Simulation summary

In the lab, undoped CaTiO3 (orthorhombic perovskite, Pnma) shows a band gap of 3.46 eV.
Q: What does HSE06 give for Sr substituting for Ca in orthorhombic CaTiO3 [Pnma] (1 in 8)?
A: The calculated largest spacing between adjacent energy levels near the Fermi level is 3.963 eV and the calculated gap between the highest occupied and lowest unoccupied levels is 3.963 eV.

Q: What does PBEsol give for P_{O} (site 3 of 3) in Ba3La4O9 [R3] (site fraction 1/18)?
A: The calculated largest spacing between adjacent energy levels near the Fermi level is 1.553 eV and the calculated gap between the highest occupied and lowest unoccupied levels is 0.000 eV.

Task: estimate the r2SCAN result for Zn_{Hg} in Ag2HgSiSe2Te2 [C2] (site fraction 1/4).
Answer: calculated largest spacing between adjacent energy levels near the Fermi level 0.468 eV and calculated gap between the highest occupied and lowest unoccupied levels 0.468 eV

As measured, undoped In2O3 (Ia-3) has an optical gap of 3.7 eV (roughly, the onset of strong absorption, above a weak onset, at an unstated temperature).
Task: estimate the HSE06 result for Te substituting for In (site 1 of 2) in bixbyite In2O3 [Ia-3] (1 in 16).
Answer: calculated largest spacing between adjacent energy levels near the Fermi level 1.691 eV and calculated gap between the highest occupied and lowest unoccupied levels 0.000 eV

In the lab, undoped ZnAs2 (monoclinic, P21/c) shows a band gap of 1.05 eV (exciton optical spectroscopy).
Q: What does HSE06 give for Pb_{Zn} (site 2 of 2) in zinc diarsenide (ZnAs2) [P2_1/c] (site fraction 1/8)?
A: The calculated largest spacing between adjacent energy levels near the Fermi level is 0.462 eV and the calculated gap between the highest occupied and lowest unoccupied levels is 0.462 eV.

Task: estimate the TASK result for IrBiSe [P213].
Answer: calculated largest spacing between adjacent energy levels near the Fermi level 0.885 eV and calculated gap between the highest occupied and lowest unoccupied levels 0.885 eV

Q: What does HSE06 give for Te substituting for Ir in IrN2 [P21/c] (1 in 16) (remark: doubtful: a hybrid seldom loses a moment, so this one has probably kept a false state from its start)?
A: The calculated largest spacing between adjacent energy levels near the Fermi level is 0.703 eV, the calculated gap between the highest occupied and lowest unoccupied levels is 0.000 eV, the net μ_spin per cell is 0.000 Bohr magnetons and the maximum local spin moment is 0.000 Bohr magnetons.

Q: What does DD-PBE0 give for SrCaY4S8 [R3m]?
A: The calculated largest spacing between adjacent energy levels near the Fermi level is 3.965 eV and the calculated gap between the highest occupied and lowest unoccupied levels is 3.965 eV.

Q: What does HSE06 give for F_{O} (site 4 of 4) in Mg3Zn4O7 [Imm2] (site fraction 1/14)?
A: The calculated largest spacing between adjacent energy levels near the Fermi level is 2.814 eV and the calculated gap between the highest occupied and lowest unoccupied levels is 0.000 eV.

Q: What does HSE06 give for Ge2Si3 [Imma]?
A: The calculated largest spacing between adjacent energy levels near the Fermi level is 0.938 eV and the calculated gap between the highest occupied and lowest unoccupied levels is 0.938 eV.

Task: estimate the HSE06 result for Ge substituting for P in NaScP2S6 [Fdd2] (12.5% Ge).
Answer: calculated largest spacing between adjacent energy levels near the Fermi level 2.707 eV, calculated gap between the highest occupied and lowest unoccupied levels 0.760 eV, net μ_spin per cell 1 Bohr magnetons and maximum local spin moment 0.095 Bohr magnetons

Task: estimate the HSE06 result for Ba2SiSe5 [Cm].
Answer: calculated largest spacing between adjacent energy levels near the Fermi level 1.852 eV and calculated gap between the highest occupied and lowest unoccupied levels 1.852 eV

When undoped As2Te3 (monoclinic, C2/m) is measured, the band gap is 1.0 eV (0 K).
Task: estimate the rMS-RPBEl result for Mo_{As} (6-fold site) in alpha-diarsenic tritelluride [C2/m] (doped with 8.33% molybdenum).
Answer: calculated largest spacing between adjacent energy levels near the Fermi level 0.261 eV and calculated gap between the highest occupied and lowest unoccupied levels 0.261 eV

Q: What does HSE06 give for BaRuCoO5 [C2/c] (remark: doubtful)?
A: The calculated largest spacing between adjacent energy levels near the Fermi level is 1.544 eV, the calculated gap between the highest occupied and lowest unoccupied levels is 1.544 eV and the maximum local spin moment is 2.947 Bohr magnetons.

Q: What does WC give for V_{Ba}⁰ in BaAu2SiSe4 [I222] (32-site supercell)?
A: The calculated largest spacing between adjacent energy levels near the Fermi level is 1.048 eV and the calculated gap between the highest occupied and lowest unoccupied levels is 0.000 eV.

Experiment gives undoped ZnSiP2 (chalcopyrite, I-42d) a band gap of 2.07 eV (298 K, pseudodirect, possibly indirect).
Task: estimate the HSE06 result for Rh_{Si} in chalcopyrite zinc silicon diphosphide (site fraction 1/8).
Answer: calculated largest spacing between adjacent energy levels near the Fermi level 0.511 eV, calculated gap between the highest occupied and lowest unoccupied levels 0.000 eV, net μ_spin per cell 1 Bohr magnetons and maximum local spin moment 0.416 Bohr magnetons